Computed values

[GW (G0W0@PBE)] monoclinic hafnium trisulfide [P2_1/m, no. 11], +4.5% (001) biaxial strain: computed E_g^dir = 2.092 eV; vs measured: HfS3 (monoclinic ZrSe3-type, P21/m): smallest direct gap 2.3 eV (nanostructure, UV-vis-NIR absorption)
[DFT (PBEsol)] paraelectric hexagonal YGaO3: hole effective mass (harmonic mean over directions) = 1.133 m_e, arithmetic mean of the Voigt and Reuss shear moduli = 73.69 GPa, polycrystalline Young's modulus (Hill) = 193.8 GPa, structural energy difference relative to the Pnma form = 17.08 meV atom⁻¹, isotropic Poisson ratio (VRH) = 0.315
[DFT (PBEsol)] monoclinic cesium dihydrogen phosphate [P2_1/m, no. 11], ε_[001] = -1.5%, uniaxial: computed E_g^dir = 5.439 eV
[DFT (PBE)] NaH6TeO6F [R3], -0.8% uniaxial strain along [0001]: volume per atom = 9.7 A^3/atom